DFT results

- Ta2Sn2Se5S3, sheet: WC work function 5.25 eV
- tetragonal YOCl (space group P4/nmm, tetragonal): PBEsol formation energy -3.34 eV per atom [measured: formation enthalpy = -1005 kJ/mol (powder, 298 K, solution calorimetry in 4 N HCl)]
- 1T-HfS2 (space group P-3m1, trigonal), neutral S self-interstitial (S(i)), 27-atom supercell at -3% equibiaxial strain parallel to (0001), Hf-rich growth conditions: LDA (remark: doubtful: it includes the strain energy of another functional's geometry) formation energy 4.16 eV
- (10-10) LaPd2In surface (space group P63/mmc, hexagonal), 4.0 Å slab: SevenNet-l3i5 (machine-learned potential) surface energy 1.09 J/m²
- LiMnO2 (space group Fddd, orthorhombic), neutral vacancy on the Li sublattice (VLi), cell size N_atoms = 32: PBEsol mean outward shift of the defect site's first shell of neighbours 0.137 Å, largest shift of a host atom 0.359 Å
- CsC8 (space group P6/mmm), (10-10) surface, 12.9 Å film: PBEsol mean distance to the nearest neighbour 1.624 Å, distance between the film's outermost nuclei 13.61 Å, shortest distance between two atoms 1.427 Å
- CuInSSe (space group P3m1), (11-20) surface, 8.0 Å film: MS2 electron affinity 4.41 eV
- (010) Cs2KRbS6 surface (space group Cm, monoclinic), 7.6 Å slab: LDA (remark: doubtful: it includes the strain energy of another functional's geometry) surface energy 0.30 J/m²